Computed values

PBEsol predicts that Co3Ni2Si10 in I4/mmm has a density of states within about 0.4 eV of the Fermi level of 0.217 states/eV per atom.
SevenNet-0 (machine-learned potential) gives PbSi3C4 in R3m a shear modulus (Hill average) of 62.26 GPa, a Young's modulus (Hill average) of 164.8 GPa, an elastic constant C11 of 381.2 GPa, an elastic constant C12 of 210.4 GPa, an elastic constant C13 of 43.12 GPa and an elastic constant C33 of 196.7 GPa.
PBEsol predicts that Pt₃Al₄ in C2/m has a volume of 14.6 Å³ per atom.
Experimentally, BN (hexagonal layered, P63/mmc) has a smallest direct gap of 6.36 eV (film, 300 K, photocurrent excitation spectroscopy). PBEsol0 predicts that r-BN in R3m has a theoretical smallest direct gap of 6.735 eV.
PBE gives CoNi₃Si₄ in Pm a volume of 12.1 Å³ per atom.
PBE gives ZrTiSi2 in Pmmm (at 8 GPa) (remark: doubtful: the k-mesh, or the interpolation on it, may be too coarse) a density of states within about 0.2 eV of the Fermi level of 0.484 states/eV per atom and a mean Fermi velocity of 5.143 10⁵ m/s.
PBEsol gives In3Al4P3As4 in R3m (+1.6% biaxial strain in the (0001) plane) a hole mass (harmonic mean over directions) of 0.214 m_e, an energy relative to the unstrained cell of 5.426 meV/atom and a mean in-plane stress, positive in tension of 2.240 GPa.
PBEsol predicts that SnWO5 in I4mm (remark: doubtful) has a hole mass (harmonic mean over directions) of 1.528 m_e.
LDA gives Li₄AgCl₅ in R3̄m (ε_[112̄0] = -1%, uniaxial) a theoretical band gap of 3.44 eV.
bond-order (force field) predicts that Cd₂SeTe in R3m (biaxially strained by -2.4% in the (0001) plane) has an energy relative to the unstrained cell of 7.690 meV/atom and a mean in-plane stress, positive in tension of -1.799 GPa.
In the lab, InTe (I4/mcm) shows a band gap of 0.22 eV (polycrystal, optical absorption). PBE predicts that InTe in P6̄m2 has a theoretical smallest direct gap of 0.213 eV.
PW91 predicts that InGaP₂ in P3m1 has a formation energy of -0.30 eV per atom.
PBE gives Y₂InN₃ in C2/m (remark: doubtful) an electron effective mass of 0.40 electron masses.
Experiment gives unstrained GaS (P63/mmc) a smallest direct gap of 2.79 eV (powder, diffuse reflectance). GW (G0W0 from PBE) gives beta-GaS (under biaxial strain of -2.25% in the (0001) plane, other dimensions fixed) a theoretical smallest direct gap of 3.290 eV.
PET-MAD-S 1.6+D3(BJ) (machine-learned potential) gives GeSi₂O₆ in C222 a lowest optical phonon at the zone centre (negative if imaginary) of -102.2 cm⁻¹.
In experiments on Au (Fm-3m), the volume is 16.96 Å³/atom (diffraction). rSCAN gives Au in Fm-3m a volume of 17.7 Å³ per atom.